First-principles data

compound	space group	system	functional	remark	result	experiment
trigonal Zn$_5$CdO$_6$	P3m1	-	MACE-MPA-0 (machine-learned potential)	-	Hill shear modulus 33.52 GPa; Hill-averaged Young's modulus 91.86 GPa; c$_{11}$ 162.7 GPa; c$_{12}$ 95.13 GPa; c$_{13}$ 87.86 GPa; c$_{33}$ 196.9 GPa	-
NaBiS2	I41/amd	-	HSE06@PBE	-	calculated band gap 1.2 eV	NaBiS2 (alloy, Fm-3m): band gap 1.4 eV (nanostructure, optical absorption)
cubic HfSrO$_3$	Pm$\bar{3}$m	-	WC	-	Hill shear modulus 102.8 GPa; Hill-averaged Young's modulus 257.1 GPa; c$_{11}$ 367.2 GPa; c$_{12}$ 74.52 GPa; c$_{44}$ 80.87 GPa	HfSrO3 (orthorhombic perovskite, Pnma): shear modulus 87.9 GPa (ceramic, 298 K, 91% dense, ultrasonic pulse-echo); HfSrO3 (perovskite, Pnma): Young's modulus 220 GPa (polycrystal, 91% dense)
willemite-II Si$_3$N$_4$	-	-1% (001) biaxial strain	MACE-MPA-0 (machine-learned potential)	-	strain energy per atom 2.276 meV atom⁻¹; average of the two in-plane principal stresses (tension taken as positive) -3.721 GPa	-
cubic SnS$_2$	Fd$\bar{3}$m	-	PBE+D3(BJ)	-	V/N 23 Å3/atom	-
trigonal ScInCu$_2$O$_4$	P$\bar{3}$m1	-	revPBE	doubtful	hole conductivity effective mass (directional harmonic mean) 1.996 m₀	-
monoclinic ordered Ta$_{0.25}$Nb$_{0.75}$Se$_2$	P2/m	+0.5% (100) biaxial strain	GGA-PBE	-	DOS near E$_F$ (about ±0.4 eV) 0.639 states/eV per atom	-
tetragonal ordered Cd$_{0.5}$Hg$_{0.5}$S	P$\bar{4}$m2	-	r²SCAN	-	formation energy from the elements -0.5 eV/atom	-
triclinic NbTaY$_3$La$_3$S$_{14}$	P1	-	GGA-PBEsol	-	calculated minimum direct energy gap 1.000 eV	-
orthorhombic WV$_2$RuO$_{10}$	Pmn2$_1$	+3% (001) biaxial strain	r²SCAN	-	average of the two in-plane principal stresses (tension taken as positive) 3.972 GPa	-
rhombohedral FeRuBi$_2$O$_6$	R3	-	PET-OMat-S (machine-learned potential)	-	B$_0$ 103 GPa	-
In2GaAlO6	P-6m2	+3% shear strain between [0001] and [11-20]	HSE06@PBE	-	calculated band gap 3.1 eV	-
hexagonal Co$_6$HfGe$_6$	P6/mmm	-	PET-OMat-S (machine-learned potential)	-	V/N 13 Å3/atom	-
CuAu-ordered InGaP2	P-4m2	-	GGA-PBE	-	a 4.042 Å; cell parameter along the c axis 5.763 Å; density ρ 4.347 g cm⁻³; average nearest-neighbor distance ⟨d$_{NN}$⟩ 2.449 Å	-
cubic perovskite MoBaO$_3$	-	10 GPa	WC	-	DOS near E$_F$ (about ±0.2 eV) 0.360 states/eV per atom	-
monoclinic ordered TiTa$_{0.5}$Nb$_{0.5}$O$_4$	Pm	+0.8% (100) biaxial strain	GGA-PBEsol	-	V/N 11 Å3/atom	-
orthorhombic NbKO$_3$	-	-	HSE	-	calculated minimum direct energy gap 4.324 eV	-
tetragonal Sn$_2$Rb$_2$O$_5$	P4/mmm	-	GGA-PBE	-	c$_{33}$ 93.64 GPa; c$_{44}$ 31.04 GPa; polycrystalline Poisson's ratio ν (Hill average) 0.289; v$_L$ (polycrystal) 4.730 km s⁻¹; S-wave velocity of the polycrystalline material 2.575 km s⁻¹; Debye temperature from elastic constants 332.8 K	-
orthorhombic ordered PbS$_{0.5}$Te$_{0.5}$	Pmm2	-	r²SCAN	-	a 4.412 Å; b 6.283 Å; cell parameter along the c axis 4.608 Å; density ρ 7.463 g cm⁻³; average nearest-neighbor distance ⟨d$_{NN}$⟩ 2.981 Å; distance from sulfur to the closest atom in its first coordination shell 2.837 Å	-
cubic MgRbF$_3$	Pm$\bar{3}$m	-	GGA-PBE	doubtful	hole conductivity effective mass (directional harmonic mean) 2.382 m₀	-
NiAs-type CrSe	-	+1.8% [1$\bar{1}$00]/[0001] shear strain	GGA-PBEsol	not the ground state	calculated band gap 0.0 eV	-
wurtzite HgS	-	-	PBE+D3(BJ)	-	V/N 26 Å3/atom	HgS (F-43m): volume 25.05 Å³/atom (diffraction)
rhombohedral Al$_2$Cu$_5$Ni	R$\bar{3}$m	in the unit cell of AgCu$_5$Al$_2$	GGA-PBEsol	-	DOS near E$_F$ (about ±0.2 eV) 0.348 states/eV per atom	-
cubic perovskite TiPbO$_3$	-	starting symmetry: Pmmm	GGA-PBE	doubtful: it includes the strain energy of another functional's geometry	energy relative to the I4/m phase 41.45 meV atom⁻¹	-
rhombohedral SbScSe$_2$Te	R3m	-	PET-OMAD-S+D3(BJ) (machine-learned potential)	without LO-TO splitting	maximum zone-center phonon frequency (no LO-TO splitting) 265 cm⁻¹	-
orthorhombic Al$_2$CrN$_3$	Pmmn	-	GGA-PBEsol	not the ground state	density ρ 4.888 g cm⁻³; average nearest-neighbor distance ⟨d$_{NN}$⟩ 2.014 Å; a 2.863 Å; b 4.060 Å; cell parameter along the c axis 8.651 Å; mean distance between the chromium site and the 6 closest atoms 2.055 Å	-
orthorhombic Fe$_3$MoLi$_4$P$_4$	Amm2	-	GGA-PBE	-	V/N 14 Å3/atom	-
trigonal Nb$_4$BPTe$_2$	P$\bar{3}$m1	+1.5% (0001) biaxial strain	GGA-PBE	-	strain component in the direction normal to (0001) -1.654 %	-
trigonal Be$_3$CS	P3m1	-	PET-MAD-S 1.6+D3(BJ) (machine-learned potential)	doubtful: it relaxed to a cell whose proportions differ from the given one's by over 8%	V/N 11 Å3/atom	-
C15 Al$_2$Sc	Fd$\bar{3}$m	+1.5% uniaxial deformation along [111], cell otherwise fixed	GGA-PBEsol	-	DOS near E$_F$ (about ±0.2 eV) 0.610 states/eV per atom; strain energy per atom 2.183 meV atom⁻¹; applied uniaxial stress (σ > 0 for tension) 2.554 GPa	-
AuCu3Sn4	C2/m	-	PW91	-	DOS near E$_F$ (about ±0.2 eV) 0.335 states/eV per atom	-
monoclinic CoMnB$_8$	P2/m	-1.5% (001) biaxial strain	GGA-PBE	-	magnetic moment per atom 0.1 Bohr magnetons per atom	-